DFT results

## Fe3Ni5 (R-3m), +0.8% biaxial strain in the (0001) plane
MEAM (force field) results
average volume per atom: 11.5 Å^3/atom

## Bi1 Sc5 Se6 Te3 (P3m1, No. 156)
HSE06+D3 results
average volume per atom: 27.5 Å^3/atom

## O4 S3 Y4 (Amm2, No. 38), pressurized to 4.5 GPa
GGA-PBEsol results
average volume per atom: 15.8 Å^3/atom

## Fe2AsI (R3m)
MACE-MPA-0 (machine-learned potential) results
average volume per atom: 23.3 Å^3/atom

## As4 Cd1 Ge2 Mg1 (C2, No. 5), C2 ordering
r²SCAN results
average volume per atom: 24.9 Å^3/atom

## C6 Ta3 Ti2 W1 (P-3m1, No. 164), -0.5% strain applied along the [11-20] axis
r²SCAN results
average volume per atom: 10.6 Å^3/atom

## S1 Se3 Sn5 Te1 (I4mm, No. 107)
PET-OMAD-S (machine-learned potential) results
average volume per atom: 26.9 Å^3/atom

## Ba4 Br10 Sn1 (I4/m, No. 87)
AM05 results
average volume per atom: 35.6 Å^3/atom

## GaH3 (gallane) (R-3c, No. 167), pressurized to 10 GPa
PET-OMat-S (machine-learned potential) results
average volume per atom: 7.3 Å^3/atom

## Ca2 Rh3 Ti1 (R-3m, No. 166), (11-20) biaxial strain, ε = +1.2%
GGA-PBEsol results
average volume per atom: 18.0 Å^3/atom

## Al2 B2 Ni1 (P4/mbm, No. 127)
SevenNet-0 (machine-learned potential) results
average volume per atom: 10.0 Å^3/atom

## Al1 C1 Cr1 Ni2 (P4/mmm, No. 123)
PET-OMat-S (machine-learned potential) results
average volume per atom: 10.9 Å^3/atom

## Hf4ZrRh (P4/mmm), +1% uniaxial strain along [001]
r²SCAN results
average volume per atom: 20.7 Å^3/atom

## S2 Tl2 Zn1 (Ibam, No. 72)
GGA-PBEsol results
average volume per atom: 24.9 Å^3/atom

## F1 Nb2 O7 Sb1 (Cmmm, No. 65), (001) biaxial strain, ε = +1.5%
r²SCAN results
average volume per atom: 12.3 Å^3/atom

## Se3 Sn5 Te2 (C2/m, No. 12), pressurized to 1.5 GPa
GGA-PBEsol results
average volume per atom: 27.4 Å^3/atom

## Mo3 Nb1 Se6 Te2 (P3m1, No. 156)
r2SCAN+D3(BJ) results
average volume per atom: 22.0 Å^3/atom

## CdHgZn2Te4 (Pm), +2.4% biaxial strain in the (001) plane
GGA-PBEsol results
average volume per atom: 31.9 Å^3/atom

## Co5Al (P-62m), at 2 GPa
GGA-PBEsol results
average volume per atom: 10.6 Å^3/atom

## Ag1 Br6 Pd1 (C2/m, No. 12), (001) biaxial strain, ε = +1.5%
r2SCAN+D3(BJ) results
average volume per atom: 29.1 Å^3/atom

## Cd1 S2 Zn1 (P-4m2, No. 115)
GGA-PBEsol results
average volume per atom: 21.9 Å^3/atom

## Hg1 Mg1 S2 (Pmc21, No. 26)
AM05 results
average volume per atom: 24.5 Å^3/atom

## BSe (boron monoselenide) (F-43m, No. 216)
rev-vdW-DF2 results
average volume per atom: 15.4 Å^3/atom

## Au3 Mg1 (I4/mmm, No. 139), +2% strain applied along the [001] axis
HSE results
average volume per atom: 17.4 Å^3/atom
expt.: unstrained Au3 Mg1 (Cmcm): volume = 16.92 Å³/atom (diffraction)

## Cu1 Ni2 Zr2 (C2/c, No. 15)
HISS results
average volume per atom: 15.4 Å^3/atom

## KBaBi (P-62m)
AM05 results
average volume per atom: 42.0 Å^3/atom

## Ge1 Si1 (P-6m2, No. 187), (10-10) biaxial strain, ε = -1.5%
HSE results
average volume per atom: 20.8 Å^3/atom

## AlCo (Pnma)
HSE results
average volume per atom: 11.5 Å^3/atom

## F6 Li1 Rb2 Rh1 (Fm-3m, No. 225)
GGA-PBEsol results
average volume per atom: 13.7 Å^3/atom

## Cu1 P4 Pd3 Sr2 (P-4m2, No. 115), (001) biaxial strain, ε = +3%
PET-OMat-S (machine-learned potential) results
average volume per atom: 18.7 Å^3/atom

## TiTa2Ge6 (C222), +2.4% uniaxial strain along [001]
PET-OMat-S (machine-learned potential) results
average volume per atom: 16.5 Å^3/atom

## In2 Li1 Zn1 (R-3m, No. 166)
GGA-PBEsol results
average volume per atom: 20.3 Å^3/atom